DFT results

[BLYP+D3] SeOCl2 (P21/m), at 0.5 GPa: volume = 22.5 Å³ per atom
[r2SCAN+rVV10] CoI3 (C2/m), +0.8% uniaxial strain along [010]: volume = 31.2 Å³ per atom
[DFT (r2SCAN)] Al12Pt3Co (P4/mmm), -1.5% biaxial strain in the (001) plane: volume = 14.1 Å³ per atom
[r2SCAN+D3(BJ)-ATM] C11H15CuCl2N2O2 (P1): volume = 9.7 Å³ per atom
[PBE0] AlNa2BSe4 (I-4): volume = 22.9 Å³ per atom
[rev-vdW-DF2] ZrSeTe (C2/m), -1.6% uniaxial strain along [010]: volume = 27.5 Å³ per atom
[HSE06+D3] Si2H4O2SSe (Pc), at 2 GPa: volume = 13.0 Å³ per atom
[OFR2] Al2InC (P63/mmc), at 4 GPa: volume = 14.2 Å³ per atom
[DFT-PBEsol] Al6CoGe2 (P-62m), P-62m order with 50% unlike pairs: volume = 15.7 Å³ per atom
[DFT (r2SCAN)] Nb2Hf2B3 (C2/m): volume = 14.7 Å³ per atom
[rSCAN] TiRh2Ge (Fm-3m): volume = 14.3 Å³ per atom
[r2SCAN+D3(BJ)] p-chloranil (C6Cl4O2), +1.5% biaxial strain in the (001) plane: volume = 16.8 Å³ per atom [experimental value: unstrained C6Cl4O2 (P21/c): volume = 16.71 Å³/atom (123 K, diffraction)]